DFT results

| Formula | Space group | Case | Functional | Remark | Result | lab value |
|---|---|---|---|---|---|---|
| TiSi (titanium monosilicide) | Fm-3m | - | PET-MAD-S 1.6 (machine-learned potential) | - | volume 16.2 A^3/atom | - |
| Cs2AuCl | R3m | - | DFT-PBEsol | - | volume 42.4 A^3/atom | - |
| SnSeTe | P-3m1 | - | DFT-HSE06 | - | average DOS within approximately ±0.2 eV of the Fermi level 0.381 states/eV per atom | - |
| A15 IrV3 | - | ε_[001] = -3%, uniaxial | DFT-PBEsol | - | average DOS within approximately ±0.2 eV of the Fermi level 0.679 states/eV per atom; strain energy Es 16.50 meV/atom; uniaxial stress σ (positive in tension) -13.28 GPa | - |
| AlZnCuBa | R3m | - | DFT-PBEsol | - | E_form -0.21 eV atom⁻¹ | - |
| Zr2O | P-3m1 | - | DFT-r2SCAN | - | unit-cell parameter a 3.277 Å; length of lattice vector c 5.193 Å; calculated density 6.825 g/cm³; mean nearest-neighbour distance 2.318 Å; average nearest-neighbor distance around Zr (CN = 3) 2.318 Å | - |
| Pb3Ca2O8 | C2/m | at a pressure of 15 GPa | DFT-r2SCAN | - | volume 13.6 A^3/atom | - |
| TiMoCu6 | P4/mmm | - | DFT-r2SCAN | - | E_form 0.21 eV atom⁻¹ | - |
| In2Ga4AlAsSb6 | Cm | - | HISS | - | computed Eg 1.05 eV | - |
| KBiS2 (potassium bismuth disulfide) | P-3m1 | - | HISS | - | computed smallest direct gap 2.732 eV | KBiS2 (alloy, Fm-3m): band gap 1.23 eV (diffuse reflectance) |
| AuScBaTe3 | Cmcm | - | DFT-PBEsol | - | incompressibility 44 GPa | - |
| LiRbNa2S2 | P4mm | - | SOGGA11 | - | E_form -0.69 eV atom⁻¹ | - |
| Al3Ru | C2/c | - | r2SCAN+SOC | - | average DOS within approximately ±0.2 eV of the Fermi level 0.620 states/eV per atom | - |
| AlNb | Fd-3m | in the WAl lattice | DFT-PBEsol | doubtful: two programs disagree under PBEsol | room-temperature resistivity 20.6 μΩ·cm | - |
| B2 rhodium aluminide | - | - | MACE-MPA-0 (machine-learned potential) | - | volume 13.5 A^3/atom | - |
| BaSrBiVO6 | R3 | - | DFT-PBEsol | doubtful: the cell is unstable against strain in DFT | elastic constant C11 157.0 GPa; elastic constant C12 81.00 GPa; elastic constant C13 44.42 GPa; elastic constant C33 98.29 GPa; elastic constant C44 -0.31 GPa | - |
| CaSbAsO6 | P312 | - | DFT-r2SCAN | - | calculated density 4.936 g/cm³; mean nearest-neighbour distance 1.922 Å; unit-cell parameter a 5.055 Å; length of lattice vector c 5.058 Å; mean bond length between the Ca site and its 6 nearest neighbours 2.391 Å | - |
| ordered PtI0.75Br1.25 | P1 | - | PET-OMat-S (machine-learned potential) | - | E_form -0.34 eV atom⁻¹ | - |
| Cs2TeO4 (caesium tellurate) | I4/mmm | - | DFT-PBEsol | - | wavenumber of the lowest-lying optical phonon at the Brillouin zone centre (negative if imaginary) 75.38 cm-1; mean clamped-ion dielectric constant 4.192; directionally averaged long-wavelength refractive index 2.047; optical anisotropy Δn (ne − no) -0.229 | - |
| GaKSi | P-6m2 | - | DFT-HSE06 | - | computed smallest direct gap 0.981 eV | - |
| Al4N3As | Pmm2 | - | DFT-HSE06 | doubtful: it includes the strain energy of another functional's geometry | E_form -1.00 eV atom⁻¹ | - |
| MnFe2Si | Fm-3m | -1.5% uniaxial strain along [001] | r2SCAN+SOC | - | magnetic moment per atom 0.75 μB/atom | unstrained MnFe2Si (Fm-3m): saturation moment per atom 0.4625 μB (2 K, spontaneous magnetization) |
| Sr2BaO3 | Immm | - | WC | doubtful | hole effective mass mh* harmonically averaged over directions 1.261 mₑ | - |
| W3Nb2Ta | P4/mmm | - | DFT-HSE06 | - | E_form -0.04 eV atom⁻¹ | - |
| CuAgZnSnS4 | I-4 | - | DFT-HSE06 | - | computed Eg 1.22 eV | CuAgZnSnS4 (I-4): band gap 1.57 eV (film, reflectance) |
| BeO (beryllium monoxide) | Pm-3n | - | r2SCANh | - | computed Eg 6.69 eV | BeO (P63mc): band gap 10.6 eV |
| Sn2AgCdSr | I-4m2 | - | PET-OMat-S (machine-learned potential) | - | volume 27.6 A^3/atom | - |
| Ta5Pt | Cmmm | on the lattice of V5Pt | MVS | - | average DOS within approximately ±0.2 eV of the Fermi level 0.504 states/eV per atom | - |
| BiYLa | P4/nmm | - | DFT (LDA) | - | average DOS within approximately ±0.4 eV of the Fermi level 1.169 states/eV per atom | - |
| Ba2SeH2 | I4/mmm | - | DFT (LDA) | - | elastic constant C33 64.98 GPa; elastic constant C44 17.98 GPa; Hill-averaged Poisson ratio 0.285; vL (polycrystal) 3.670 km/s; polycrystalline transverse sound velocity 2.012 km/s; elastic Debye temperature θD 235.6 K | - |
| VTiSi | P4/nmm | ε_[100] = -1%, uniaxial | DFT-HSE06 | - | wavenumber of the lowest-lying optical phonon at the Brillouin zone centre (negative if imaginary) 170.0 cm-1 | - |
| W4ZrSc | F-43m | ε_biax = -1.5% in the (111) plane | vdW-DF3-opt2 | - | computed Eg 0.00 eV | - |